Formula; Space group; System; experiment; Method; Remark; Result
tetragonal HfNbC2; P4/mmm; 1 + 1 superlattice; -; rev-vdW-DF2; doubtful; density of states within about 0.4 eV of the Fermi level 0.295 states/eV per atom
face-centered cubic Li; -; -; -; AM05; -; density of states within about 0.4 eV of the Fermi level 0.493 states/eV per atom
orthorhombic ScNi2Si2; Fmmm; -; -; PBEsol; -; "density of states within about 0.4 eV of the Fermi level 0.650 states/eV per atom; shear modulus (Hill average) 62.81 GPa; Young's modulus (Hill average) 166.1 GPa; Poisson's ratio (Hill average) 0.322; longitudinal speed of sound in a polycrystal 6.684 km/s; transverse speed of sound in a polycrystal 3.425 km/s"
rock-salt HfC; -; -; -; RPBE; -; "density of states within about 0.4 eV of the Fermi level 0.149 states/eV per atom; Drude plasma energy (mean over directions) 3.538 eV; resistivity times mean free path, ρλ (mean over directions) 27.57 10⁻¹⁶ Ω m²"
Ni3OsAl4; Im-3m; -; -; rSCAN; -; "density of states within about 0.4 eV of the Fermi level 0.378 states/eV per atom; energy of mixing from OsAl and NiAl in the Pm-3m structure -22.13 meV/atom"
orthorhombic TiAl3; Fmmm; -; -; LDA; -; density of states within about 0.4 eV of the Fermi level 0.456 states/eV per atom
cubic VW; Pm-3m; -; -; LDA; -; "density of states within about 0.4 eV of the Fermi level 0.828 states/eV per atom; energy of mixing from V and W in the Im-3m structure -82.41 meV/atom"
orthorhombic HfNbB4; Pmmm; -; -; PBE; -; "density of states within about 0.4 eV of the Fermi level 0.252 states/eV per atom; energy of mixing from HfB2 and NbB2 in the P6/mmm structure 2.43 meV/atom"
gamma-TiAl; -; 1 + 1 superlattice; -; r2SCAN; -; "density of states within about 0.4 eV of the Fermi level 0.791 states/eV per atom; Drude plasma energy (mean over directions) 5.000 eV; Drude plasma energy (in the basal plane) 5.189 eV; Drude plasma energy (along c) 4.599 eV; resistivity times mean free path, ρλ (mean over directions) 9.095 10⁻¹⁶ Ω m²; resistivity times mean free path, ρλ (in the basal plane) 8.481 10⁻¹⁶ Ω m²"
cubic PtAuCu6; Fm-3m; -; -; revPBE; -; density of states within about 0.4 eV of the Fermi level 0.270 states/eV per atom
cubic ZrN; -; -; -; PBE+SOC; -; density of states within about 0.4 eV of the Fermi level 0.322 states/eV per atom
rock-salt ScSe; Fm-3m; -; -; r2SCAN; -; density of states within about 0.4 eV of the Fermi level 0.556 states/eV per atom
hcp Al; -; -; Al (Fm-3m): plasma energy 12.5 eV (Drude fit to optical data), plasma energy 14.98 eV, plasma energy 12.5 eV (298 K, intraband Drude strength, optical), product of resistivity and mean free path 7.6 10⁻¹⁶ Ω m² (single crystal, by Fuchs' model, residual resistivity against thickness); PBEsol; -; "density of states within about 0.4 eV of the Fermi level 0.410 states/eV per atom; Drude plasma energy (mean over directions) 12.77 eV; Drude plasma energy (in the basal plane) 12.52 eV; Drude plasma energy (along c) 13.25 eV; resistivity times mean free path, ρλ (mean over directions) 4.768 10⁻¹⁶ Ω m²; resistivity times mean free path, ρλ (in the basal plane) 4.961 10⁻¹⁶ Ω m²"
rock-salt LaTe; Fm-3m; -; -; rSCAN; -; density of states within about 0.4 eV of the Fermi level 0.600 states/eV per atom
hexagonal YCo3B2; P6/mmm; -; -; WC; -; density of states within about 0.4 eV of the Fermi level 0.640 states/eV per atom
tetragonal Sn2SbAs; P4/mmm; -; -; SCAN; doubtful; density of states within about 0.4 eV of the Fermi level 0.396 states/eV per atom
tetragonal CuPt; P4/mmm; -; -; PBEsol; doubtful; density of states within about 0.4 eV of the Fermi level 0.843 states/eV per atom
Ti4CN3; Pm-3m; -; -; PBEsol; -; "density of states within about 0.4 eV of the Fermi level 0.354 states/eV per atom; shear modulus (Hill average) 204.6 GPa; Young's modulus (Hill average) 498.4 GPa; highest zone-centre vibration of the computed cell 622.2 cm⁻¹; energy of mixing from TiC and TiN in the Fm-3m structure -23.11 meV/atom; Poisson's ratio (Hill average) 0.218"
body-centered cubic V; -; -; -; SCAN; -; density of states within about 0.4 eV of the Fermi level 1.546 states/eV per atom
cubic SrPb3; Pm-3m; -; -; PBEsol; doubtful; density of states within about 0.4 eV of the Fermi level 0.460 states/eV per atom
tetragonal Hf2Ir; I4/mcm; -; -; LDA; -; density of states within about 0.4 eV of the Fermi level 0.987 states/eV per atom
tetragonal ZrTiC2; P4/mmm; 1 + 1 superlattice; -; WC; -; density of states within about 0.4 eV of the Fermi level 0.171 states/eV per atom
cubic AuGa2; Fm-3m; -; -; PBEsol; -; density of states within about 0.4 eV of the Fermi level 0.299 states/eV per atom
rock-salt LaP; Fm-3m; -; -; WC; -; density of states within about 0.4 eV of the Fermi level 0.217 states/eV per atom
MoWC2; Pmc21; 2 + 2 superlattice; -; PBEsol; -; density of states within about 0.4 eV of the Fermi level 0.189 states/eV per atom
cubic Sc4Se3S; Pm-3m; -; -; PBEsol; -; "density of states within about 0.4 eV of the Fermi level 0.554 states/eV per atom; highest zone-centre vibration of the computed cell 266.6 cm⁻¹; energy of mixing from ScS and ScSe in the Fm-3m structure 20.67 meV/atom"
diamond-cubic Ge; Fd-3m; -; shear modulus 54.5 GPa (isotropic aggregate from single-crystal elastic constants), Young's modulus 128 GPa, C11 128.9 GPa (single crystal, 300 K), C12 48.3 GPa (single crystal, 300 K), C44 67.1 GPa (diamond structure); PBEsol; -; "density of states within about 0.4 eV of the Fermi level 0.040 states/eV per atom; shear modulus (Hill average) 48.41 GPa; Young's modulus (Hill average) 117.4 GPa; elastic constant C11 116.2 GPa; elastic constant C12 44.02 GPa; elastic constant C44 58.91 GPa"
tetragonal ScTiN2; P4/nmm; 2 + 2 superlattice; -; LDA; -; density of states within about 0.4 eV of the Fermi level 0.272 states/eV per atom
OsSi; Pm-3m; -; -; LDA; -; density of states within about 0.4 eV of the Fermi level 0.162 states/eV per atom
D022 TaAl3; I4/mmm; -; -; PBEsol; -; "density of states within about 0.4 eV of the Fermi level 0.189 states/eV per atom; shear modulus (Hill average) 109.6 GPa; Young's modulus (Hill average) 260.6 GPa; elastic constant C11 260.4 GPa; elastic constant C12 102.4 GPa; elastic constant C13 59.33 GPa"
cubic Ta; Im-3m; -; -; revPBE; -; density of states within about 0.4 eV of the Fermi level 1.262 states/eV per atom
Mo; Im-3m; -; -; rev-vdW-DF2; -; density of states within about 0.4 eV of the Fermi level 0.652 states/eV per atom